With r²SCAN+rVV10, we obtain for YPSe2S2 (P-1) a hole mass (at 25° from [01−1]) of 1.9 m_e, a hole mass (at 8° from [111]) of 4.4 m_e and a hole mass (at 15° from [10−1]) of 5.9 m_e.
Calculations on Cs3LiCo2Br8 (P-3m1) with r²SCAN+U+rVV10 yield a hole mass (in the ab plane) of 8.6 m_e and a hole mass (along c) of 22 m_e.
With r²SCAN+U, we obtain for MgCo2V2O8 (C2/m) a hole mass (at 25° from the normal to the ab plane) of 2.6 m_e, a hole mass (along b) of 4.5 m_e and a hole mass (at 5° from [10−1]) of 13 m_e.
Calculations on Sr3Br5Cl (P2/m) with r²SCAN+rVV10 yield a hole mass (along a) of 1.1 m_e and a hole mass (along b) of 2.9 m_e.
With r²SCAN, we obtain for ThV2O6(SeO3) (Pbcm) a hole mass (along b) of 7.4 m_e, a hole mass (along c) of 13 m_e and a hole mass (along a) of 26 m_e.
Calculations on CsNa2CuO2 (Pnnm) with r²SCAN yield a hole mass (along b) of 10 m_e, a hole mass (along a) of 12 m_e and a hole mass (along c) of 16 m_e.
Calculations on C10H14Cl2MnN2O2 (P-1) with r²SCAN+rVV10 yield a hole mass (at 18° from the normal to the ab plane) of 42 m_e.
Calculations on C26H18Cl2N2Pd (P-1) with r²SCAN+rVV10 yield a hole mass (at 17° from c) of 1.4 m_e, a hole mass (at 20° from the normal to the ac plane) of 3.2 m_e and a hole mass (at 20° from a) of 10 m_e.
Calculations on Sr2O(CN2) (R-3m) with r²SCAN yield a hole mass (in the ab plane) of 1.8 m_e and a hole mass (along c) of 1.2 m_e.
In experiments on CdTe (F-43m), the hole mass is 0.72 m_e and the hole mass is 0.72 mₑ (of the heavy hole). Calculations on CdTe (R-3m) with r²SCAN+rVV10 yield a hole mass (in the ab plane) of 3.0 m_e and a hole mass (along c) of 0.17 m_e.
Calculations on Pb2In3PaTe6 (C2/m) with r²SCAN+rVV10 yield a hole mass (at 7° from [101]) of 0.56 m_e, a hole mass (along b) of 0.99 m_e and a hole mass (at 9° from [10−1]) of 1.2 m_e.
Calculations on C18H14Cl2N2Pd (C2/c) with r²SCAN+rVV10 yield a hole mass (along c) of 6.7 m_e.
Calculations on CsLi2ScI6 (R-3) with r²SCAN+rVV10 yield a hole mass (in the ab plane) of 1.2 m_e.
Calculations on chalcopyrite GaAlP2 with r²SCAN yield a hole mass (in the ab plane) of 0.51 m_e and a hole mass (along c) of 0.51 m_e.
With r²SCAN+U, we obtain for LaMnCrO6 (P-31c) a hole mass (in the ab plane) of 9.9 m_e and a hole mass (along c) of 2.6 m_e.
With r²SCAN, we obtain for TaVO5 (Pnma) a hole mass (along b) of 1.2 m_e, a hole mass (along c) of 5.2 m_e and a hole mass (along a) of 21 m_e.
Calculations on CaPaAsO2 (I4mm) with r²SCAN yield a hole mass (in the ab plane) of 0.32 m_e and a hole mass (along c) of 3.9 m_e.
Calculations on SrHI2 (C2/m) with r²SCAN+rVV10 yield a hole mass (at 6° from the normal to the bc plane) of 0.59 m_e, a hole mass (along b) of 1.8 m_e and a hole mass (at 6° from c) of 3.2 m_e.
Calculations on CuBe2GaS4 (I-42m) with r²SCAN yield a hole mass (in the ab plane) of 0.93 m_e and a hole mass (along c) of 1.1 m_e.
With r²SCAN+U, we obtain for MgZnCoF6 (P-31c) a hole mass (in the ab plane) of 45 m_e.
With r²SCAN+rVV10, we obtain for BaCuCmSe3 (Cmcm) a hole mass (along a) of 0.58 m_e, a hole mass (along c) of 1.4 m_e and a hole mass (along b) of 1.5 m_e.
Calculations on Ba2Y(CO3)2F3 (Pbcn) with r²SCAN yield a hole mass (along a) of 13 m_e and a hole mass (along c) of 21 m_e.
With r²SCAN+rVV10, we obtain for K2PmSmSe4 (P2/m) a hole mass (along b) of 0.54 m_e, a hole mass (along a) of 0.54 m_e and a hole mass (normal to the ab plane) of 2.7 m_e.
Calculations on CuCr(PO4)2 (P21/m) with r²SCAN+U yield a hole mass (along b) of 1.1 m_e and a hole mass (along a) of 4.2 m_e.